First-principles data

Calculations on tetragonal Fe2CuCo2NiGa2 (P-4m2, No. 115) with PBEsol+DMFT yield a calculated band gap of 0.0 eV. Calculations on tetragonal Ta2RhAuCo2Cd2 (P-4m2, No. 115) (m/n superlattice, m = 2, n = 2) with PBEsol+DMFT yield a highest long-lived on-site d-electron moment in the paramagnetic (PM) phase of 0.802 μB, a max. d-shell μ_inst of 1.544 μB and a mass enhancement m*/m of 1.907. Calculations on tetragonal Mg2TiVIr2Zn2 (P-4m2, No. 115) (m/n superlattice, m = 1, n = 1) with DFT-LDA yield a formation energy from the elements of -0.3 eV per atom. Measurements on Mn2N (phase not stated) find a density of 6.51 g/cm³ (X-ray). With DFT (PBEsol), we obtain for orthorhombic Mn2N (Pnnm, No. 58) an a-axis length of 4.320 Å, a lattice parameter b of 4.680 Å, a c-axis length of 2.758 Å, a crystal density of 7.379 g/cc, a mean distance to the closest neighbouring atom of 1.907 Å and an average nearest-neighbor distance around Mn (CN = 3) of 1.907 Å. Calculations on monoclinic Ti2W4MnCo (P2_1/m, No. 11) (m/n superlattice, m = 2, n = 2) with DFT (PBEsol) yield a crystal density of 13.69 g/cc, a mean distance to the closest neighbouring atom of 2.603 Å, an a-axis length of 6.065 Å, a lattice parameter b of 4.351 Å, a c-axis length of 8.687 Å and a β (conventional cell) of 90.08 deg. With LAK, we obtain for tetragonal Zr4CN2 (I-4m2, No. 119) (remark: doubtful: it includes the strain energy of another functional's geometry) a formation energy from the elements of -1.3 eV per atom. Calculations on Sn2Pb2SSeTe2 (R3m) (2 + 2 superlattice) with PET-MAD-S 1.6 (machine-learned potential) yield a formation energy from the elements of -0.5 eV per atom. With DFT (PBEsol), we obtain for monoclinic Na4SiGeO6 (Cm, No. 8) (m/n superlattice, m = 1, n = 1) a formation energy from the elements of -2.1 eV per atom. Calculations on tetragonal HfIr (P4/mmm, No. 123) with WC yield a N(E) within ~0.4 eV of E_F of 0.724 states/eV per atom. Calculations on monoclinic Ca2ZnCdP2 (Cm, No. 8) (m/n superlattice, m = 1, n = 1) with DFT (PBEsol) yield a Hill-averaged shear modulus G_H of 30.96 GPa, an E_VRH of 79.25 GPa, a highest phonon frequency at q = 0 for the cell used in the calculation of 282.8 cm-1, a median ħω of optical transitions of 3.199 eV, a Poisson's ratio (Voigt–Reuss–Hill average) of 0.280 and a longitudinal sound velocity v_l (polycrystalline) of 5.015 km/s. In experiments on BaSi2 (Pnma), the formation enthalpy is -140 kJ/mol (powder, Knudsen effusion vapour pressures). With SevenNet-l3i5 (machine-learned potential), we obtain for trigonal BaSi2 (P-3m1) a formation energy from the elements of -0.4 eV per atom. When Au5Sn (R32) is measured, the formation enthalpy is -34.8 kJ/mol (ζ′, hcp). Calculations on rhombohedral Au5Sn (R32, No. 155) with OFR2 (remark: doubtful: it includes the strain energy of another functional's geometry) yield a formation energy from the elements of 0.0 eV per atom.